[DFT (r2SCAN)] Bi2Se3 (space group P21/m) (remark: without LO-TO splitting): highest zone-center phonon = 176 cm-1 [observed: Bi2Se3 (rhombohedral, R-3m): highest zone-centre phonon = 174 cm⁻¹ (Raman spectroscopy)]
[PET-OMat-S (machine-learned potential)] Sr3CaRu4P4 (space group I4mm): elastic Debye temperature = 287.9 K
[AM05] TiAuZnAl (space group F-43m): volume = 15.5 Å³/atom
[vdW-DF3-opt2] hexagonal tungsten carbide: calculated band gap = 0.00 eV [observed: band gap = 0 eV (a metal, no gap)]
[DFT (r2SCAN)] B20 nickel monosilicide: density of states within about 0.2 eV of the Fermi level = 0.313 states/eV per atom
[DFT (r2SCAN)] NaCaLuH6 (space group P-6), under an applied pressure of 5 GPa (remark: without LO-TO splitting): highest zone-center phonon = 1343 cm-1
[PET-OMat-S (machine-learned potential)] La2Pd2SnAs (space group P-6m2), under an applied pressure of 2 GPa (remark: without LO-TO splitting): highest zone-center phonon = 212 cm-1
[MACE-MPA-0 (machine-learned potential)] MoPt2Al (space group P4/mmm): bulk modulus = 226 GPa